Calculated properties

We ran r2SCAN meta-GGA on ordered Si₀.₅Ge₀.₁₂₅Sn₀.₃₇₅ (space group P2, No. 3) and found that its formation energy is 0.14 eV per atom. We ran DFT (PBE) on W3MoO12 (space group P4/mmm) (remark: doubtful: it includes the strain energy of another functional's geometry) and found that its formation energy is -2.15 eV per atom. We ran DFT (PBE) on TaReS₂Te₂ (space group Imm2, No. 44) (remark: doubtful: it includes the strain energy of another functional's geometry) and found that its formation energy is -0.55 eV per atom. We ran DFT (PBE) on MgZn2Cd3O6 (space group P3m1) and found that its formation energy is -1.36 eV per atom. We ran DFT (PBEsol) on La₂IrAgSb₂ (space group R3m, No. 160) (remark: doubtful: it includes the strain energy of another functional's geometry) and found that its formation energy is -0.70 eV per atom. We ran DFT (PBEsol) on Rb₂KAuO (space group P4/mmm, No. 123) and found that its formation energy is -0.65 eV per atom. When HfCoNiSi₂ (space group I-4m2, No. 119) is calculated with DFT-LDA (remark: doubtful: it includes the strain energy of another functional's geometry), the formation energy is -0.80 eV per atom. We ran LAK on YSc₃O₆ (space group R3, No. 146) (remark: doubtful: it includes the strain energy of another functional's geometry) and found that its formation energy is -3.80 eV per atom. We ran BLYP on Al₂ScGaO₆ (space group Cm, No. 8) (remark: doubtful: it includes the strain energy of another functional's geometry) and found that its formation energy is -2.92 eV per atom. When strontium disilicide (SrSi₂) (space group P4₃32, No. 212) is calculated with DFT (PBE), the formation energy is -0.36 eV per atom. As measured, SrSi2 (I41/amd) has a formation enthalpy of -120.9 kJ/mol (298 K, Knudsen effusion mass spectrometry and weight loss). We ran PET-MAD-S 1.6+D3(BJ) (machine-learned potential) on BiSbTe₃ (space group Cm, No. 8) and found that its formation energy is -0.22 eV per atom. We ran r2SCAN meta-GGA on Ba₂ZrTiO₆ (space group P4/mmm, No. 123) and found that its formation energy is -3.54 eV per atom. We ran PET-OMat-S (machine-learned potential) on Ta₂VMn₃Sn₂ (space group Amm2, No. 38) and found that its formation energy is 0.07 eV per atom. We ran DFT (PBE) on Ga₇As₃PSb₃ (space group P1, No. 1) and found that its formation energy is -0.25 eV per atom. When ZrTi₅N₆ (space group C2/m, No. 12) is calculated with DFT (PBEsol), the formation energy is -1.89 eV per atom. We ran rev-vdW-DF2 on Ta₄Nb₄CP₇ (space group Imm2, No. 44) (remark: doubtful: it includes the strain energy of another functional's geometry) and found that its formation energy is -0.85 eV per atom. When Pb3HfZrTiO9 (space group P3m1) is calculated with SevenNet-0 (machine-learned potential), the formation energy is -2.46 eV per atom. When ordered Hf₀.₅Zr₀.₅O₂ (space group I-4m2, No. 119) is calculated with DFT (PBE) (remark: doubtful: it includes the strain energy of another functional's geometry), the formation energy is -3.51 eV per atom. When CsKPbO₃ (space group P2₁/m, No. 11) is calculated with PBE+D3 (remark: doubtful: it includes the strain energy of another functional's geometry), the formation energy is -1.30 eV per atom. When BaSn3 (space group P63/mmc) is calculated with r2SCAN meta-GGA (remark: doubtful: it includes the strain energy of another functional's geometry), the formation energy is -0.48 eV per atom. Experiment gives BaSn3 (P63/mmc) a formation enthalpy of -46.5 kcal/mol (298 K). We ran SevenNet-l3i5 (machine-learned potential) on CoAuTl₂Al₂ (space group R-3m, No. 166) and found that its formation energy is -0.10 eV per atom. When RbK₅F₆ (space group C2/m, No. 12) is calculated with r2SCAN meta-GGA, the formation energy is -2.91 eV per atom. We ran MACE-MPA-0 (machine-learned potential) on YCBr (space group C2/m, No. 12) (remark: doubtful: it includes the strain energy of another functional's geometry) and found that its formation energy is -1.20 eV per atom. When MgZnGe₂O₄ (space group Pm, No. 6) is calculated with MS2 (remark: doubtful: it includes the strain energy of another functional's geometry), the formation energy is -1.41 eV per atom. We ran PET-OMat-S (machine-learned potential) on PtAg₃ (space group Pm-3m, No. 221) and found that its formation energy is -0.01 eV per atom. We ran r2SCAN+rVV10 on Cs₂LiVO₄ (space group Cmc2₁, No. 36) (remark: doubtful: it includes the strain energy of another functional's geometry) and found that its formation energy is -2.53 eV per atom. We ran DFT (PBE) on In₂AlGaO₆ (space group R3, No. 146) (remark: doubtful: it includes the strain energy of another functional's geometry) and found that its formation energy is -1.89 eV per atom. We ran PET-OMAD-S (machine-learned potential) on HfSnS₄ (space group Imma, No. 74) and found that its formation energy is -0.97 eV per atom. We ran r2SCAN+rVV10 on a sheet of TaWMoS6 (space group Cm) (1 layer) and found that its formation energy is -1.04 eV per atom. When ordered Sn₀.₃₇₅Ge₀.₆₂₅ (space group R3, No. 146) is calculated with DFT-LDA (remark: doubtful: it includes the strain energy of another functional's geometry), the formation energy is 0.15 eV per atom. We ran DFT-LDA on normal spinel magnesium orthostannate (space group Fd-3m, No. 227) and found that its formation energy is -2.43 eV per atom. When SnSi₅Ge₅C (space group Pm, No. 6) is calculated with PET-MAD-S 1.6 (machine-learned potential), the formation energy is 0.22 eV per atom.